First-principles data

rock-salt barium selenide [Fm-3m, #225] / SevenNet-0 (machine-learned potential) / cell volume per atom: 37 Å3/atom; vs measured: volume 35.94 Å³/atom (diffraction)
ordered Pb2ZnSe0.5Te2.5 [Pm, #6], uniaxial [100] strain of -0.5% / GGA-PBE / cell length a: 7.740 Å / cell parameter along the b axis: 4.463 Å / length of lattice vector c: 12.35 Å / ρ: 6.719 g/cm3 / ⟨dNN⟩: 2.847 Å / shortest Se nearest-neighbour distance: 2.933 Å
wurtzite beryllium telluride / GGA-PBEsol / lowest zone-center optical phonon frequency (negative if imaginary): 65.63 1/cm / ε∞ (isotropic average): 7.493 / n∞ (orientational average): 2.737 / birefringence (ne − no): 0.040; vs measured: BeTe (F-43m): refractive index 2.65 (at 589 nm); BeTe (zinc blende, F-43m): electronic permittivity 7 (298 K, infrared reflection)
tin dioxide [P4_2/nmc, #137] / HSE / theoretical minimum direct band gap: 2.301 eV; vs measured: SnO2 (rutile, P42/mnm): band gap 3.8 eV (powder, UV-vis-NIR diffuse reflectance)
TiTa2W2Cr [C2/m, #12], uniaxial [100] strain of +3.6% / GGA-PBEsol / density of states within about 0.2 eV of the Fermi energy: 0.448 states/eV per atom / strain energy per atom: 16.74 meV/atom / uniaxial normal stress (compression negative): 9.350 GPa
ordered Co2Hf0.5Zr0.5Si2 [C2/m, #12], uniaxial [001] strain of +0.75% / PET-OMat-S (machine-learned potential) / strain energy per atom: 0.471 meV/atom / uniaxial normal stress (compression negative): 1.546 GPa
GeSi3O8 [C2], +1.6% uniaxial strain along [010] / r²SCAN / cell volume per atom: 15 Å3/atom
cesium silver bismuth chloride [Fm-3m, #225], in the Cs2AgInCl6 lattice / r²SCAN / theoretical minimum direct band gap: 3.165 eV